| compound | space group | system | theory | remark | result | expt. |
|---|---|---|---|---|---|---|
| rhombohedral PdAu2Sn4 intermetallic | R-3m | uniaxial [0001] strain of +3%, laterally clamped | GGA-PBEsol | - | softest optical mode frequency at q = 0 (negative if unstable) 25.11 cm⁻¹ | - |
| orthorhombic lutetium tantalum oxide (Lu3TaO7) | C222_1 | - | optB88-vdW | - | theoretical minimum vertical band gap 3.489 eV | - |
| cubic Sc2CuSn intermetallic | F-43m | - | GGA-PBEsol | - | softest optical mode frequency at q = 0 (negative if unstable) 53.12 cm⁻¹ | - |
| hexagonal Cu3Sn intermetallic | P6_3/mmc | - | GGA-PBEsol | - | softest optical mode frequency at q = 0 (negative if unstable) 85.05 cm⁻¹ | - |
| cubic ZrCoNiZn intermetallic | F-43m | uniaxial [111] strain of +1%, laterally clamped | r²SCAN | - | mean distance to the closest neighbouring atom 2.607 angstrom; shortest Zn–neighbor distance in the first coordination shell 2.606 angstrom; maximum distance from Zn to its first-shell neighbors 2.639 angstrom | - |
| orthorhombic TiFe intermetallic | Cmmm | - | MACE-MPA-0 (machine-learned potential) | - | V/N 13.3 Å³/atom | TiFe (Pm-3m): volume = 13.18 Å³/atom (diffraction) |
| LiTlCl2 | Cmcm | - | r²SCAN | without LO-TO splitting | top zone-centre optical mode 371 cm⁻¹ | - |
| trigonal Cd2Hg2SSe3 | P3m1 | - | mTASK | - | electron effective mass 0.08 m0 | - |